Calculated properties

When La₂Si₂Te [R3̄m] is calculated with DFT-PBEsol, the bulk modulus is 72 GPa.

When AgGeP [R3m] is calculated with SOGGA, the shear modulus (Hill average) is 25.89 GPa, the Young's modulus (Hill average) is 68.87 GPa, the elastic constant C11 is 110.4 GPa, the elastic constant C12 is 24.13 GPa and the elastic constant C13 is 29.28 GPa.

When TiAlO₃ [R3̄] is calculated with DFT (LDA), the density of states within about 0.2 eV of the Fermi level is 0.454 states/eV per atom, the spin polarisation near the Fermi level is 71.13 % and the largest spin moment on one atom is 0.810 μB.

We ran HISS on TaTi₃C₂N₂ [I4/mmm] and found that its volume is 9.8 Å³/atom.

We ran CAM-B3LYP+SOC on HfThBr₈ [I4̄m2] (remark: without LO-TO splitting) and found that its highest zone-center phonon is 217 cm-1.

We ran hybrid DFT (HSE06) on TaPd₂ [Immm] (biaxially strained by +3.6% in the (001) plane, cell otherwise fixed) (remark: without LO-TO splitting) and found that its highest zone-center phonon is 191 cm-1.

When CoNiCu2 [I-4m2] is calculated with EAM (force field) (remark: without LO-TO splitting), the highest zone-center phonon is 301 cm-1.

When LiB [P6₃/mmc] (constrained to the IrB lattice) is calculated with DFT (LDA), the density of states within about 0.2 eV of the Fermi level is 0.459 states/eV per atom and the mean Fermi velocity is 5.706 10⁵ m/s.

We ran r2SCAN+D3(BJ) on beta-As2Te3 [R-3m] (-1.6% biaxial strain in the (0001) plane) (remark: without LO-TO splitting) and found that its highest zone-center phonon is 214 cm-1. In experiments on unstrained As2Te3 (R-3m), the highest zone-centre phonon is 198.3 cm⁻¹ (powder, 295 K, Raman scattering).

When NiMoO₃ [R3̄] ((0001) plane strained biaxially by +1%) is calculated with DFT-PBEsol, the volume is 10.0 Å³/atom.

We ran DFT-PBEsol on LaAg₃Al₂ [P6/mmm] and found that its volume is 19.7 Å³/atom. Experiment gives LaAg3Al2 (P6/mmm) a volume of 20.21 Å³/atom (diffraction).

We ran WC on AlBAs₂ [P4̄m2] ((100) plane strained biaxially by -1%) and found that its volume is 17.7 Å³/atom.